| Formula | Space group | Case | Theory | Remark | Valence band maximum below the vacuum level [eV] | experiment |
|---|---|---|---|---|---|---|
| Cu2CdGeTe4 | I-42m | (001) surface, ending in half a plane of Cu over 2 Te, from the bulk band edges | r2SCAN+rVV10 | - | 4.6 | - |
| C12H12HoNaO12 | C2221 | (001) surface, ending in O over O and O, from the bulk band edges | HSE06 | 4f levels left out | 7.6 | - |
| KSn₂Cl₅(001) surface | #140 | top layer half a plane of Sn₂Cl, then 2 Cl, from the bulk band edges | r2SCAN+rVV10 | - | 6.2 | - |
| Bi4O7 | P-1 | (110) surface, ending in Bi over O, from the bulk band edges | HSE06 | - | 5.5 | - |
| Ca₂LaRuO₆(101̄) surface | #7 | top layer O, then O, O and Ca, from the bulk band edges | HSE06 | - | 6.2 | - |
| Al₂(CN₂)₃(101̄1) surface | #167 | top layer N, then CN, from the bulk band edges | r2SCAN | - | 7.8 | - |
| Si₂BAs(101) surface | #122 | top layer As, then Si, from the bulk band edges | r2SCAN | - | 5.2 | - |
| K₄Fe₂O₅(010) surface | #14 | top layer O, then O and KFe, from the bulk band edges | HSE06 | - | 4.6 | - |
| glaserite K₃Na(SO₄)₂(0001) surface | - | top layer half a plane of Na, then K, from the bulk band edges | r2SCAN | - | 4.8 | - |
| TiTaO₄(310) surface | #109 | top layer 2 O, then TiTa, from the bulk band edges | r2SCAN+U | - | 5.4 | - |
| NaEu(C₂O₄)(SO₃)·3H₂O(110) surface | #2 | top layer O (out of OH₂), then H, OS, O, 2 H (out of OH₂) and H, from the bulk band edges | HSE06 | - | 7.3 | - |
| BaCuSeF(101) surface | #129 | top layer Se, then CuF, from the bulk band edges | HSE06 | - | 4.5 | BaCuSeF (P4/nmm): ionisation energy = 5.17 eV (film, XPS/UPS) |
| La₄N₂Se₂S(201̄) surface | #12 | top layer half a plane of S, then La, from the bulk band edges | r2SCAN | - | 4.8 | - |
| NaAlF₄(100) surface | #63 | top layer NaAlF₄, then NaAlF₄, from the bulk band edges | HSE06 | - | 9.6 | - |
| BaZrO₃(010) surface | #74 | top layer ZrO₂, then BaO, from the bulk band edges | HSE06 | - | 6.3 | - |
| BaMo₃O₁₀(101̄) surface | #14 | top layer 2 O, then O, Mo, MoO, O, half a plane of O, Ba, O, Mo, 2 O, O, 2 O, O and Mo, pattern: 1 of 2 that end so, from the bulk band edges | r2SCAN | - | 8.7 | - |
| PbSe(001) surface | #63 | top layer PbSe, then PbSe, from the bulk band edges | HSE06 | - | 5.0 | - |
| La₃AgGeS₇(101̄0) surface | #173 | top layer S, then S and La, from the bulk band edges | HSE06 | - | 6.3 | - |
| KNaNdNbO₅(100) surface | #129 | top layer 2 O, then KNaNdNbO, from the bulk band edges | HSE06 | 4f levels left out | 5.0 | - |
| Sr₃Cu₂Fe₂O₅S₂(101) surface | #139 | top layer FeO, then O, from the bulk band edges | HSE06 | - | 5.1 | - |
| alpha-BBO (BaB₂O₄) | - | (101̄7) surface, top layer O, then O (out of BO), B, BaO₂, B (out of BO) and 2 O, from the bulk band edges | r2SCAN | - | 6.8 | - |
| SrCa(O₂)₂(102̄) surface | #5 | top layer O, then O and SrCa, from the bulk band edges | r2SCAN | - | 5.2 | - |
| SnNb2O6 | C2/c | (110) surface, ending in O over Sn, half a plane of O, Nb, 2 O and O, from the bulk band edges | r2SCAN | - | 5.8 | - |
| RbLi₆(BO₃)₂F(031) surface | #62 | top layer 0.5 F (out of Li₂B₂O₂F), then half a plane of Rb, 0.5 Li (out of 2 Li), 1.5 Li (out of 2 Li), half a plane of Rb, O, LiO, O, Li₂B₂O₂F₀.₅ (out of Li₂B₂O₂F) and LiO, from the bulk band edges | HSE06 | - | 6.1 | - |